## α-Bi2SeO5 in Aem2, +0.5% uniaxial strain along [001]
PBE+D3(BJ) results
theoretical smallest direct gap: 2.880 eV

## rubidium tetrachloroplatinate(II) (Rb2PtCl4) in P4/mmm
HSE06@PBE results
theoretical smallest direct gap: 3.519 eV

## CaAl2Si2-type BaCd2As2
RPBE+D3 results
theoretical smallest direct gap: 0.340 eV
experimental value: band gap 0.73 eV (powder, photoluminescence)

## GeSnSTe in R3m
PBE0@PBE results
theoretical smallest direct gap: 1.103 eV

## wurtzite aluminium antimonide
GW (G₀W₀@PBE) results
theoretical smallest direct gap: 1.523 eV
experimental value: AlSb (F-43m): smallest direct gap 2.3 eV

## yttrium aluminum nitride YAl2N3 in Cmc21
HSE06@PBE results
theoretical smallest direct gap: 3.783 eV

## alpha-quartz germanium(IV) oxide
revPBE results
theoretical smallest direct gap: 3.642 eV
experimental value: band gap 6.6 eV (hexagonal, quartz type)

## potassium lanthanum tin oxide KLaSn2O6 in P4/mmm, +6.75% [110]/[001] shear strain
HSE06@PBE results
theoretical smallest direct gap: 3.674 eV

## rock-salt NaCl in Fm-3m
GW (G₀W₀@PBEsol) results
theoretical smallest direct gap: 8.093 eV
experimental value: band gap 8.5 eV (NaCl type)

## W4S7Se in P3m1
GLLB-SC results
theoretical smallest direct gap: 1.678 eV

## HfSiO4 in I41md, at 20 GPa
LAK results
theoretical smallest direct gap: 4.234 eV

## potassium yttrium zirconium oxide KYZr2O6 in Amm2
HSEsol results
theoretical smallest direct gap: 5.668 eV